First-principles data

r2SCAN+rVV10 gives GeBi2Te4 (R-3m) a calculated smallest direct gap of 0.707 eV. In experiments on GeBi2Te4 (R-3m), the band gap is 0.2 eV.